Q: What does MACE-MPA-0 (machine-learned potential) give for Al$_2$Rh$_4$FeIn [P4/mmm] (remark: not the ground state)?
A: The mean atomic volume is 14.5 Å3/atom.

Q: What does MACE-MPA-0 (machine-learned potential) give for Co$_{12}$Ti$_3$Ta [Immm] (at 4.5 gigapascals)?
A: The mean atomic volume is 11.7 Å3/atom.

Q: What does DFT-PBEsol give for AlIn$_4$CuO$_8$ [F$\bar{4}$3m]?
A: The mean atomic volume is 12.5 Å3/atom.

Q: What does r2SCAN+rVV10 give for hexagonal GST147 [P$\bar{3}$m1]?
A: The mean atomic volume is 31.8 Å3/atom.

Q: What does DFT-PBEsol give for Pd$_3$Mn$_3$Fe [P1]?
A: The mean atomic volume is 13.2 Å3/atom.

Task: estimate the DFT-r2SCAN result for rock-salt ZnO [Fm-3m] (+1.5% uniaxial strain along [001]).
Answer: mean atomic volume 9.8 Å3/atom
As measured, unstrained ZnO (P63mc) has a volume of 11.80 Å³/atom (diffraction).

Q: What does PET-MAD-S 1.6+D3(BJ) (machine-learned potential) give for monoclinic caesium tetraiodocadmate [P2$_1$/m]?
A: The mean atomic volume is 47.5 Å3/atom.
Experimentally, it has a volume of 48.51 Å³/atom (diffraction).

Q: What does r2SCAN+rVV10 give for Ni$_3$CuAg$_6$Ru$_6$ [Fmm2]?
A: The mean atomic volume is 14.0 Å3/atom.

Task: estimate the DFT-PBEsol result for C$_4$Si [R3m] (-2.4% [0001] uniaxial strain).
Answer: mean atomic volume 7.4 Å3/atom

Task: estimate the DFT-PBEsol result for CuCdGe2As4 [I-4].
Answer: mean atomic volume 23.0 Å3/atom

Task: estimate the DFT-HSE06 result for GaTlLi$_2$Se$_4$ [I$\bar{4}$2m].
Answer: mean atomic volume 25.0 Å3/atom

Q: What does DFT-r2SCAN give for Mo$_2$Ti [Fd$\bar{3}$m]?
A: The mean atomic volume is 16.8 Å3/atom.

Q: What does SevenNet-l3i5 (machine-learned potential) give for InBa$_2$SbP [P2$_1$/m] (at 0.5 gigapascals)?
A: The mean atomic volume is 36.2 Å3/atom.

Q: What does OFR2 give for AuV [P4/mmm] (-3% [001] uniaxial strain)?
A: The mean atomic volume is 14.9 Å3/atom.

Task: estimate the DFT-r2SCAN result for In4PBi2Sb [I-4].
Answer: mean atomic volume 34.0 Å3/atom

Task: estimate the DFT-PBEsol result for AgTeO3 [P21/m].
Answer: mean atomic volume 13.6 Å3/atom

Q: What does DFT-PBEsol give for Ni$_2$Nb$_5$ [I4/mmm]?
A: The mean atomic volume is 15.6 Å3/atom.

Q: What does r2SCAN+rVV10 give for Sn$_3$O$_4$ (tritin tetraoxide) [P2$_1$/c] ((100) plane strained biaxially by +1.5%)?
A: The mean atomic volume is 16.5 Å3/atom.

Q: What does MACE-MPA-0 (machine-learned potential) give for RuTaK₂O₆ [Fm3̄m] (remark: not the ground state)?
A: The mean atomic volume is 12.7 Å3/atom.

Task: estimate the PET-OMat-S (machine-learned potential) result for Cu2GeS3 [Imm2] (+0.5% biaxial strain in the (001) plane).
Answer: mean atomic volume 18.9 Å3/atom

Task: estimate the DFT (LDA) result for Ni$_5$Pu [P6/mmm] ((0001) plane strained biaxially by +0.5%).
Answer: mean atomic volume 12.6 Å3/atom
In experiments on unstrained Ni5Pu (P6/mmm), the volume is 13.62 Å³/atom (diffraction).

Q: What does DFT-HSE06 give for MnCaBaO$_4$ [I4mm]?
A: The mean atomic volume is 13.2 Å3/atom.

Q: What does PET-OMat-S (machine-learned potential) give for Sn4Si3 [R3m] (-1% biaxial strain in the (0001) plane)?
A: The mean atomic volume is 28.7 Å3/atom.

Q: What does HSE06+D3 give for Ge$_6$H$_{14}$O$_5$ [C2] (at 3 gigapascals)?
A: The mean atomic volume is 10.7 Å3/atom.

Task: estimate the PET-OMAD-S (machine-learned potential) result for Al$_8$Y$_3$Ca [R3m].
Answer: mean atomic volume 20.0 Å3/atom

Task: estimate the PET-OMat-S (machine-learned potential) result for Al$_3$Mn [P4$_2$/mnm] ((001) plane strained biaxially by -0.8%).
Answer: mean atomic volume 16.1 Å3/atom

Q: What does PET-OMat-S (machine-learned potential) give for In$_4$N$_2$AsSb [P$\bar{4}$m2]?
A: The mean atomic volume is 23.5 Å3/atom.

Q: What does HISS give for Ta2Se3 [P21/m] (+0.75% biaxial strain in the (100) plane)?
A: The mean atomic volume is 20.2 Å3/atom.

Task: estimate the DFT-r2SCAN result for Ru4FeAl3 [P4/mmm] (-0.75% uniaxial strain along [001]).
Answer: mean atomic volume 13.1 Å3/atom

Task: estimate the DFT-PBEsol result for ZnHg$_2$Mg$_2$Te$_5$ [I$\bar{4}$m2] ((001) plane strained biaxially by -1%).
Answer: mean atomic volume 32.5 Å3/atom

Q: What does DFT-r2SCAN give for Al$_3$Mn$_2$Ir [P4/mmm] (remark: doubtful: it relaxed to a cell whose proportions differ from the given one's by over 8%)?
A: The mean atomic volume is 13.6 Å3/atom.

Q: What does DFT-PBEsol give for Pd$_2$B [I4/mcm]?
A: The mean atomic volume is 11.5 Å3/atom.
As measured, Pd2B (Pnnm) has a volume of 12.47 Å³/atom (diffraction).